DFT results

Al4As3PO16 (space group I-4, tetragonal), +1.5% [001] uniaxial strain by DFT (PBE) -> average volume per atom 17 Å^3/atom
LaYTa2O8 (lanthanum yttrium tantalum oxide) (space group P2, monoclinic), +0.5% [010] uniaxial strain by DFT (PBE) -> unit-cell edge length a 5.237 Å, unit-cell parameter b 5.699 Å, unit-cell edge length c 5.419 Å, calculated density 7.417 g/cc, mean distance to the closest neighbouring atom 2.005 Å, minimum distance from La to its nearest neighbors 2.399 Å
Zn2SSe (space group R3m, rhombohedral), +0.8% [0001] uniaxial strain by DFT (PBEsol) -> lowest optical phonon frequency at Γ (imaginary shown as negative) 60.92 1/cm
Na2HgI4 (sodium mercury iodide) (space group I-4, tetragonal), biaxially strained by +1% in the (001) plane by DFT (PBE) -> conduction-band effective mass 0.64 m0
La3CoPbO8 (lanthanum cobalt lead oxide) (space group Cmcm, orthorhombic) by PBE+U -> maximum site-projected spin moment 3.000 Bohr magnetons
In6AlP3Sb4 (space group R3m, rhombohedral), pressure: 1 GPa by PBE+D3 -> calculated energy band gap 0.0 eV
Cd2Zn2S3Se (space group P3m1), -1.5% biaxial strain in the (0001) plane by Stillinger-Weber (force field) -> strain-induced change in total energy 4.589 meV atom⁻¹, mean in-plane stress σ∥ (positive = tensile) -2.176 GPa
YNbN2S (space group P-6m2, hexagonal), +0.5% [0001] uniaxial strain by DFT (PBEsol) (remark: doubtful: the gap is so narrow that the bands may be crossed or inverted) -> calculated direct band gap 0.401 eV
HfVO4 (hafnium vanadium oxide) (space group R-3m, rhombohedral), in the HfZrO4 lattice by DFT (PBEsol) -> mean density of states in a window of roughly ±0.2 eV centred on EF 0.571 states/eV per atom, spin polarization near EF 100 %, maximum site-projected spin moment 1.133 Bohr magnetons
AlAs (aluminum arsenide) (space group Pa-3, cubic) by DFT-LDA -> average volume per atom 20 Å^3/atom [observed: AlAs (F-43m): volume = 22.67 Å³/atom (diffraction)]
hexagonal diamond Si, biaxially strained by +4.5% in the (0001) plane by rSCAN -> calculated energy band gap 0.5 eV [observed: unstrained Si (4-layer polytype, P63/mmc): band gap = 1.2 eV (optical transmission)]
MgCd3Zn3Se7 (magnesium cadmium zinc selenide) (space group R3m, rhombohedral) by DFT (PBEsol) -> E_form -0.7 eV/atom
Cs2FI (space group R-3m, rhombohedral) by PET-MAD-S 1.6 (machine-learned potential) (remark: without LO-TO splitting) -> highest optical phonon frequency at Γ 142 1/cm
Nb5ZrN6 (niobium zirconium nitride) (space group P-3m1, trigonal), in the Hf5ZrN6 lattice by DFT-LDA -> mean density of states in a window of roughly ±0.4 eV centred on EF 0.503 states/eV per atom
Al2PAs (space group R3m, rhombohedral), +1.5% [0001] uniaxial strain by PBE+D3(BJ) -> conduction-band effective mass 0.33 m0
WHfTe4 (tungsten hafnium telluride), two-dimensional crystal by r²SCAN+rVV10 -> workfunction 4.7 eV